Formula & Space group & System & Theory & Remark & Theoretical band gap [eV] & experiment \\
\hline
Na2CdSnTe4 & I-4, no. 82 & - & HSE & - & 1.92 & - \\
Pb2BeSSe2 & Imm2, no. 44 & - & HSEsol+SOC & - & 0.00 & - \\
Zr2AgZn & P4/mmm & - & HSE12s & - & 0.00 & - \\
BaLaI5 & C2/c, no. 15 & - & mTASK & - & 3.45 & - \\
Ba2IrPtO6 & Fm-3m & - & r²SCAN & not the ground state & 0.00 & - \\
Mo & P6/mmm & - & HSE & - & 0.00 & Mo (phase not stated): band gap = 0 eV (a metal, no gap) \\
ZnIn2SeS3 & Cm, no. 8 & - & HISS & - & 2.68 & - \\
RbBrF6 & R-3m & +3% biaxial strain in the (10-10) plane & TPSSh & - & 4.99 & - \\
germania & I4_1/amd, no. 141 & - & HISS & - & 6.11 & GeO2 (rutile, P42/mnm): band gap = 4.68 eV (10 K, optical absorption) \\
BeCuAuSiSe4 & I-4, no. 82 & - & HSE & - & 1.34 & - \\
BaAl2Te4 & I422 & - & BEEF-vdW & - & 1.65 & - \\
GaPGeS & P3m1, no. 156 & - & HSE06+D3(BJ) & - & 1.25 & - \\
In3Al4P7 & R3m, no. 160 & +2.4% uniaxial strain along [1-100] & HISS & - & 2.15 & - \\
Au2ZnCl4 & I-42m & - & HISS+SOC & - & 2.63 & - \\
Sr2CaIn3Bi6 & C2/m & +4.5% shear strain between [001] and [010] & WC & - & 0.00 & - \\
InAlP2 & R3m, no. 160 & +3% biaxial strain in the (11-20) plane, other dimensions held & GW (G0W0@HSE06) & - & 1.94 & In0.5Al0.5P (zincblende random alloy, F-43m): smallest direct gap = 2.6 eV (film, low-temperature optical absorption) \\
TiNi4Ga & F-43m & on the lattice of ZrNi4Ga & BEEF-vdW & - & 0.00 & - \\
CoAgSn4 & P4/mmm & on the lattice of CoCuSn4 & HSE03 & - & 0.00 & - \\
GaAlN2 & Pmmn & -3% biaxial strain in the (100) plane & HSE & - & 3.65 & - \\
VFeCoZn & F-43m & - & PBEsol+SOC & - & 0.00 & - \\
cubic CaZrF6 & Fm-3m & +2.4% biaxial strain in the (001) plane, other dimensions held & AM05 & - & 6.79 & - \\
FrCs2I3F6 & C2/m, no. 12 & - & r²SCAN & - & 3.06 & - \\
Al3AsSb2 & P-4m2 & on the lattice of Ga3AsSb2 & optB88-vdW & - & 0.83 & - \\
Sr2NbO4 & I4/mmm, no. 139 & +1% uniaxial strain along [110] & PBEsol+DMFT & - & 0.00 & - \\
Rh3AsP & I2_12_12_1, no. 24 & +2.4% biaxial strain in the (100) plane & r2SCAN+rVV10+SOC & - & 0.00 & - \\
Hf3CN2 & Immm, no. 71 & on the lattice of Ti3CN2 & HSE & - & 0.00 & - \\
Nb2Ru5Ir & Amm2 & - & HSEsol & - & 0.00 & - \\
Cu3AgGe2S4Te2 & P1, no. 1 & - & HSE & - & 1.12 & - \\
GaAlNAs & P222_1, no. 17 & +2% biaxial strain in the (010) plane & N12-SX & - & 0.00 & - \\
HfThCl8 & I-4m2 & +1% biaxial strain in the (110) plane & optB86b-vdW & - & 3.31 & - \\
Y2Al2Se & R-3m, no. 166 & - & HSE12 & - & 0.00 & - \\
InSbO3 & R3m, no. 160 & at 1.5 GPa & DD-PBE0 & - & 5.04 & - \\